formula, symmetry, system, method, remark, result, experimental value
CrGa4, R-3m, "Co atom occupying a Cr lattice site (Co_Cr), 1 in 5", HSE06, -, substitution energy -0.11 eV, -
Ta3Mn3Co3AlGa2, Imm2, -, r²SCAN+rVV10, -, formation energy -0.26 eV/atom, -
HgZnC4N4Se4, P1, -, PBEsol, doubtful: it relaxed to a cell whose proportions differ from the given one's by over 8%, calculated widest gap near the Fermi level 2.354 eV; calculated gap between filled and empty levels 2.354 eV, -
In3GaSe4, Pmm2, "Hg atom occupying a Ga lattice site (Hg_Ga), 1 in 4", TASK, "doubtful: the moment doesn't fit the electron count, so bands are partly filled on this k-mesh", calculated widest gap near the Fermi level 1.260 eV; calculated gap between filled and empty levels 0.000 eV, -
NaTaO3, R3c, -, HSE06, -, calculated band gap 3.92 eV, "NaTaO3 (orthorhombic, Pnma): band gap = 4.1 eV (direct)"
Al2BiSbO8, Cmmm, -, LDA, -, calculated smallest direct gap 0.235 eV, -
YInSe3, R3m, -, r²SCAN+D3(BJ), -, mean electron effective mass 0.19 m_e, -
La2Ni3IrSn4, C222, "Pb atom occupying a Sn lattice site (Pb_Sn) (site 2 of 3), 1 in 12", PET-OMAD-S (machine-learned potential), -, substitution energy 0.81 eV, -
Pt9Pd2Au, P4/mmm, "neutral Pt vacancy (V_Pt) (site 2 of 4), 24-atom cell, from the pure elements", HSE06, doubtful: it includes the strain energy of another functional's geometry, formation energy 0.89 eV, -
WMoS4, R3m, "Al atom occupying a Mo lattice site (Al_Mo) (site 2 of 2), 25% Al", HSE06+D3(BJ), -, calculated gap between filled and empty levels 0.000 eV, -
Pb2Ti4O9F2, C2/m, -, HSEsol, -, calculated band gap 3.65 eV, "optical gap = 3.0 eV (at an unstated temperature, by diffuse reflectance spectroscopy)"
Be2Ru, P63/mmc, "(10-10) surface, 11.2 Å film", r²SCAN+SOC, doubtful: it includes the strain energy of another functional's geometry, surface energy 3.07 J/m2, -
Ti4GaC2Se, P-6m2, "Nb atom occupying a Ti lattice site (Nb_Ti) (site 2 of 2), 1 in 16", r²SCAN+SOC, -, substitution energy 0.28 eV, -
LuCuAs2, P4/nmm, -, vdW-DF-cx, -, density of states within about 0.4 eV of the Fermi level 0.238 states/eV per atom, -
Mg5Bi(10-10) surface, P-62m, 14.4 Å film, r2SCAN, -, density of states within about 0.2 eV of the Fermi level 0.494 states/eV per atom, -
TiPt, -, "slab model of the (110) surface, about 8 Å thick", PBEsol, -, lattice constant a 4.826 Å; lattice constant b 5.330 Å; mean distance to the nearest neighbour 2.546 Å; height between the outermost atoms 6.851 Å, -
AuZn2Ga(1 1 0) surface, P4/mmm, 12.3 Å film, HSE12, doubtful: it includes the strain energy of another functional's geometry, surface energy 0.45 J/m2, -
Cd2Sn2P3As, C2, -, PBEsol, -, volume 25.8 Å³/atom, -
Y4CuSeS2, P2/m, "Te substituting for Se, 1 in 4", LDA, doubtful: it includes the strain energy of another functional's geometry, substitution energy 1.38 eV, -
Ti2TaNbC2, P3m1, "Hf atom occupying a Ta lattice site (Hf_Ta) (site 1 of 2), 25% Hf", PBEsol, -, density of states within about 0.4 eV of the Fermi level 0.763 states/eV per atom, -
U2Ir2In, P4/mbm, -, HISS, -, density of states within about 0.4 eV of the Fermi level 0.514 states/eV per atom; spin polarisation near the Fermi level 14.74 %; largest spin moment on one atom 1.916 μB, -
Zr4N5(0 0 1) surface, C2/m, 13.6 Å film, r²SCAN+rVV10, -, work function 3.41 eV, -
VFe3Mn2Ge2N2, Fmm2, -, PBEsol, doubtful, net magnetic moment 0.04 μB/atom, -
SrAsH, P2_1/m, "Si atom occupying an As lattice site (Si_As), 1 in 16", r²SCAN+D3(BJ)-ATM, -, substitution energy 2.45 eV, -
WMoS2Te2, P2_1/m, "I atom occupying a S lattice site (I_S) (next to 3 W), 1 in 8", rVV10, -, density of states within about 0.4 eV of the Fermi level 0.400 states/eV per atom, -
Co2Al3(10-11) surface, R-3m, 9.4 Å film, HSE12, -, density of states within about 0.2 eV of the Fermi level 0.178 states/eV per atom; spin polarisation near the Fermi level 23.60 %; largest spin moment on one atom 1.884 μB, -
VCo2Si3, R3m, -, r2SCAN, -, density of states within about 0.2 eV of the Fermi level 0.409 states/eV per atom, -
La3Au3Zn8, P-1, "neutral antisite Zn on the La sublattice (Zn_La) (17-fold site), 28-atom cell, from the pure elements", PBEsol, -, formation energy 2.54 eV, -
CuGePSe, R3m, "neutral Ge vacancy, 28-atom cell", HSEsol, -, density of states within about 0.4 eV of the Fermi level 0.317 states/eV per atom, -
MgCuSb, Pnma, "Bi atom occupying a Sb lattice site (Bi_Sb), 1 in 16", SCAN+rVV10, -, density of states within about 0.4 eV of the Fermi level 0.138 states/eV per atom, -
Cd3Se2Te(0 1 0) surface, Cc, 7.6 Å film, HSE06, -, mean distance to the nearest neighbour 2.619 Å; distance between the film's outermost nuclei 6.040 Å; shortest distance between two atoms 2.545 Å, -
BaAu3Bi3, P6_3/m, -, HSE06, -, density of states within about 0.4 eV of the Fermi level 0.300 states/eV per atom, -